r2SCAN meta-GGA run on Y2Mg2In (#65) finished: cell volume per atom = 26 Å³ per atom
r²SCAN+U run on Ag3CoBr2Cl6 (#2) finished: cell volume per atom = 25 Å³ per atom
r2SCAN meta-GGA run on YPdPtAl (#186) finished: cell volume per atom = 19 Å³ per atom
r2SCAN meta-GGA run on Ba5Ag2Au (#15) finished: cell volume per atom = 44 Å³ per atom
r2SCAN meta-GGA run on CaAgAs (P21/m) finished: cell volume per atom = 21 Å³ per atom; vs observed: CaAgAs (P-62m): volume = 21.32 Å³/atom (diffraction)
r²SCAN+rVV10 run on Tl3BiSc2Se6 (#12) finished: cell volume per atom = 27 Å³ per atom
r²SCAN+rVV10 run on Rb3Cr2NpSe6 (#12) finished: cell volume per atom = 27 Å³ per atom
r2SCAN meta-GGA run on Y3CoB7 (#63) finished: cell volume per atom = 11 Å³ per atom
r2SCAN meta-GGA run on ordered Hf0.5Zr0.5Pt2Al (#187) finished: cell volume per atom = 17 Å³ per atom
r2SCAN meta-GGA run on Sc3Ru2Ir (#164) finished: cell volume per atom = 16 Å³ per atom
r2SCAN meta-GGA run on LaNi2GeSb (P4/nmm) finished: cell volume per atom = 19 Å³ per atom
r2SCAN meta-GGA run on CuHgGeF6 (#5) finished: cell volume per atom = 19 Å³ per atom